crystal  space group  case  method  remark  result  experiment
beta1-NiZn  P4/mmm  -  GGA-PBEsol  -  density of states within about 0.2 eV of the Fermi level 0.297 states/eV per atom; mean Fermi velocity 7.507 10⁵ m/s; Drude plasma energy (mean over directions) 6.438 eV; Drude plasma energy (in the basal plane) 5.536 eV; Drude plasma energy (along c) 7.941 eV; resistivity times mean free path, ρλ (mean over directions) 9.468 10⁻¹⁶ Ω m²  -
NaAgCl₂  P3m1  -  r2SCAN meta-GGA  doubtful  hole mass (harmonic mean over directions) 1.577 m_e  -
Ag2PdSn  Pm  +1.6% uniaxial strain along [100]  MACE-MPA-0 (machine-learned potential)  -  volume 18.4 Å³/atom  -
Sn4C3Ge  R3m  +0.8% biaxial strain in the (0001) plane  rev-vdW-DF2  -  lattice constant a 3.751 Å; lattice constant c 37.81 Å; density 6.309 g/cm³; mean distance to the nearest neighbour 2.256 Å; shortest distance from Sn to its first shell of neighbours 2.201 Å; longest distance from Sn to its first shell of neighbours 2.268 Å  -
rock-salt GaN  Fm-3m  -  r2SCAN meta-GGA  -  formation energy -0.21 eV/atom  GaN (P63mc): formation enthalpy -130 kJ/mol (a quantity whose measured values have been debated)
α-Sn₂P₂O₇  -  -1.5% (001) biaxial strain  GGA-PBEsol  -  volume 14.8 Å³/atom  unstrained Sn2P2O7 (P-1): volume 15.01 Å³/atom (93 K, diffraction)
2H-SiC  -  -1.5% [112̄0] uniaxial strain  GGA-PBEsol  -  lowest optical phonon at the zone centre (negative if imaginary) 251.5 cm⁻¹  -
Ga₂TeS  Fmmm  at 4 GPa  PET-OMat-S (machine-learned potential)  -  volume 22.9 Å³/atom  -
RuCoSi₂  P2₁  -  SevenNet-l3i5 (machine-learned potential)  -  volume 12.2 Å³/atom  -
AlGa₂N₃  Cmc2₁  +2.4% [010] uniaxial strain  PET-OMat-S+D3(BJ) (machine-learned potential)  -  energy relative to the unstrained cell 5.963 meV/atom; uniaxial stress, positive in tension 7.149 GPa  -
CrMoN2  P-6m2  -  MACE-MPA-0 (machine-learned potential)  not the ground state  elastic constant C44 90.05 GPa; Poisson's ratio (Hill average) 0.350; longitudinal speed of sound in a polycrystal 7.585 km/s; transverse speed of sound in a polycrystal 3.639 km/s; elastic Debye temperature 574.2 K  -
CGeSi₄  Imm2  -3% [100] uniaxial strain  SevenNet-l3i5 (machine-learned potential)  doubtful: it relaxed to a cell whose proportions differ from the given one's by over 8%  energy relative to the unstrained cell 5.603 meV/atom; uniaxial stress, positive in tension -3.397 GPa  -